First-principles data

## Ba2Cu2In (space group Immm)
HSEsol results
volume: 29 Å³ per atom

## In2LiIr (space group Fm-3m)
PBEsol results
volume: 17 Å³ per atom
experiment: volume = 16.88 Å³/atom (diffraction)

## Na4RbCs3Se2Te2 (space group I4mm)
LDA results
volume: 33 Å³ per atom

## B33 PdZr
LDA results
volume: 18 Å³ per atom

## GaCuRhMg (space group Pmmm)
r²SCAN+SOC results
volume: 14 Å³ per atom

## Pt2Ge3SeTe4 (space group Imm2)
PBEsol results
volume: 22 Å³ per atom

## Sn2CGe (space group Fmm2)
r2SCAN results
volume: 25 Å³ per atom

## RhIr5Si4 (space group C2/m)
MACE-MPA-0 (machine-learned potential) results
volume: 14 Å³ per atom

## CdZnCaBa (space group F-43m)
r2SCAN results
volume: 31 Å³ per atom

## In2RhZn (space group P4/mmm)
vdW-DF3-opt1 results
volume: 17 Å³ per atom

## B3N2P (space group Imm2)
PBEsol results
volume: 8 Å³ per atom

## Ca2CN2O (space group R-3m)
PBEsol results
volume: 14 Å³ per atom

## Sc4PAsSb2 (space group P2/m)
HSE06 results
volume: 22 Å³ per atom

## ordered Rb0.25Li1.75O (space group P-43m)
r2SCAN results
volume: 11 Å³ per atom

## PtPdNa2P2S8 (space group Fmmm)
r2SCAN results
volume: 24 Å³ per atom

## Ti3TaAl2C2 (space group P3m1)
r²SCAN+D3(BJ)-ATM+SOC results
volume: 14 Å³ per atom